Simulation summary

CSi2O6 in C222, No. 21 / B3LYP / theoretical bandgap energy: 8.05 eV
ZrHfN2 in P-6m2, No. 187, +2.4% (0001) biaxial strain / DFT (PBE) / relative change in the (0001) interplanar spacing: -0.936 %
Zn3MnSeTe3 in Amm2, No. 38, 1 GPa / DFT (PBEsol) / average volume per atom: 26.3 Å³/atom
In3Au2Co in P3m1, No. 156 / DFT (PBEsol) / average volume per atom: 19.3 Å³/atom
SnPbSe2 in R-3m, No. 166, uniaxial strain ∥ [11-20]: +3.6%, transverse dimensions constant / DFT (PBE) / total energy per atom referenced to zero strain: 8.610 meV per atom / σ_uniaxial (tensile > 0): 2.693 GPa
LuRh2Mn in Fm-3m, No. 225 / DFT (PBEsol) (remark: without LO-TO splitting) / highest-frequency Γ mode without LO–TO splitting: 186 cm^-1
SnSi2 in P6/mmm, No. 191 / DFT-LDA (remark: doubtful: it relaxed to a cell whose proportions differ from the given one's by over 8%) / average volume per atom: 19.3 Å³/atom
GaInAg2S4 in I-4, No. 82, uniaxial strain ∥ [001]: -2.4%, transverse dimensions constant / DFT (PBE) / theoretical lowest direct band-gap energy E_dir: 0.677 eV
Ni2HfSi2 in I4/mmm, No. 139 / DFT (PBE) / N(E) within ~0.2 eV of E_F: 0.526 states/eV per atom
PdPt3Ge4 in Pm, No. 6, under uniaxial strain of +2% in the [010] direction / DFT (PBE) / N(E) within ~0.2 eV of E_F: 0.282 states/eV per atom / total energy per atom referenced to zero strain: 2.293 meV per atom / σ_uniaxial (tensile > 0): 2.132 GPa
NiAgAsCl in R3m, No. 160, lattice fixed to that of AgNiPCl / DFT (PBEsol) / average nearest-neighbor distance: 2.355 Å / ⟨d_NN⟩ (As site, 4-fold coordination): 2.315 Å
Co3Fe13 in P4/mmm, No. 123 / DFT (PBE) / magnetic moment per atom: 2.32 μB per atom
CoAlNi2 in R3m / DFT (PBE) / c-axis unscreened plasma energy: 4.507 eV / direction-averaged ρλ: 8.880 10⁻¹⁶ Ω m² / basal-plane ρλ: 7.867 10⁻¹⁶ Ω m² / ρ × λ parallel to the c axis: 11.96 10⁻¹⁶ Ω m²
ZrTi5N6 in C2/m, -2% biaxial strain in the (001) plane / DFT (PBEsol) / N(E) within ~0.4 eV of E_F: 0.407 states/eV per atom
W2S3Te in P3m1 / MACE-MPA-0 (machine-learned potential) (remark: doubtful: it includes the strain energy of another functional's geometry) / formation energy: -0.56 eV/atom
Al2NP in P-3m1, No. 164 / rev-vdW-DF2 / unit-cell edge length a: 2.993 Å / unit-cell parameter c: 6.101 Å / crystallographic density D_x: 3.470 g cm⁻³ / average nearest-neighbor distance: 2.212 Å
ZnCd3Te2Se2 in Pm, No. 6, -2.25% biaxial strain parallel to (001), zero out-of-plane strain / PBE+D4 / hole effective mass m_h* harmonically averaged over directions: 0.181 m₀
CuSe in P4/nmm, No. 129, +0.8% (001) biaxial strain / PBE+D3 / N(E) within ~0.2 eV of E_F: 0.715 states/eV per atom / total energy per atom referenced to zero strain: 0.722 meV per atom / direction-averaged in-plane stress σ_ip (positive for tension): 0.664 GPa
Al3V3N8 in R-3m / PET-MAD-S 1.6+D3(BJ) (machine-learned potential) / K_0: 227 GPa
FeNi3 in I4/mmm, No. 139, -2.4% (001) biaxial strain / DFT (PBEsol) / average volume per atom: 10.4 Å³/atom; vs observed: unstrained FeNi3 (Pm-3m): volume = 11.14 Å³/atom (diffraction)
PdIr2GeSi2 in P4mm, at 4 GPa / DFT (r2SCAN) / average volume per atom: 14.1 Å³/atom
Cu2LiF5 in Cmcm, No. 63, under uniaxial strain of -1.2% in the [001] direction / DFT (PBEsol) / N(E) within ~0.4 eV of E_F: 0.386 states/eV per atom / DOS spin polarization near E_F: -80.84 % / maximum site-projected spin moment: 0.714 Bohr magnetons / total energy per atom referenced to zero strain: 0.462 meV per atom / σ_uniaxial (tensile > 0): -1.080 GPa
B5AlSb6 in P3m1 / WC / N(E) within ~0.4 eV of E_F: 0.112 states/eV per atom
MoVAs2 in P3m1, No. 156 / DFT (r2SCAN) / formation energy: -0.39 eV/atom
Sn2PbBaO6 in Amm2, No. 38 / PBE+D3(BJ) / theoretical lowest direct band-gap energy E_dir: 1.825 eV
ScVIr6B in F-43m / MACE-MPA-0 (machine-learned potential) / K_0: 292 GPa
Sn2GeSiO8 in C2, No. 5, +1.5% biaxial strain parallel to (100), zero out-of-plane strain / DFT (PBEsol) (remark: doubtful) / hole effective mass m_h* harmonically averaged over directions: 4.629 m₀
NiCo2Fe in P4/mmm, No. 123 / DFT (PBE) / magnetic moment per atom: 1.65 μB per atom
α-K2CO3 / DFT (r2SCAN) / average volume per atom: 16.3 Å³/atom; vs observed: K2CO3 (P21/c): volume = 15.71 Å³/atom (diffraction)
VZr2HfO8 in P3m1, No. 156 / rev-vdW-DF2 / magnetic moment per atom: 0.08 μB per atom
LiBVO4 in Pnma / PBE+U / maximum site-projected spin moment: 1.090 Bohr magnetons
Ru2MoHfN2 in P4mm, No. 99 / DFT-LDA / N(E) within ~0.2 eV of E_F: 0.746 states/eV per atom